As2S3, two-dimensional crystal, using the As2Se3 cell parameters by DFT-PBE → avg. NN distance r_NN 2.361 Å, thickness d from the bottommost to the topmost atom 4.999 Å, mean radius of the first coordination shell around the sulfur site 2.483 Å
cubic Ta [Im-3m] by DFT-PBEsol → V/N 17.7 Å³ per atom; vs observed: volume 18.01 Å³/atom (diffraction)
orthorhombic iron cobalt boride FeCoB [Amm2] by LAK → theoretical E_gap 0.00 eV
PbSnTe2 [P4/mmm], +2.4% uniaxial strain along [001] by DFT-r2SCAN → theoretical E_gap 0.24 eV
orthorhombic LuSBr [Pmmn] by rev-vdW-DF2 → theoretical E_gap 2.75 eV
Sn3Si5 [P3m1], on the lattice of Ge3Si5 by r2SCAN+rVV10 → DOS within ~0.2 eV of E_F 0.100 states/eV per atom
BN [P-6m2], +4.5% biaxial strain in the (0001) plane by GFN1-xTB (tight binding) (remark: doubtful) → hole eff. mass (directional harmonic avg.) 2.056 m0
orthorhombic tantalum vanadium oxide TaVO5 [Pmm2], +3% [010]/[001] shear strain by DFT (LDA) → conduction-band effective mass 2.04 m0
hexagonal lithium iodide LiI [P6_3mc] by PET-OMAD-S (machine-learned potential) → B_0 14 GPa; vs observed: LiI (Fm-3m): bulk modulus 19.2 GPa
BaCdFeH6 [F-43m] by DFT-r2SCAN → ΔE_f -0.14 eV atom⁻¹
trigonal InAl2P2N [P3m1] by DFT-PBEsol → min. optical phonon freq. at Γ (imag. as negative) 55.84 1/cm
tetragonal GeBi2Se2Te2 [I-4m2] by DFT-r2SCAN → unit-cell parameter a 6.006 Å, lattice parameter c 12.09 Å, mass per unit volume 6.884 g/cm³, avg. NN distance r_NN 2.948 Å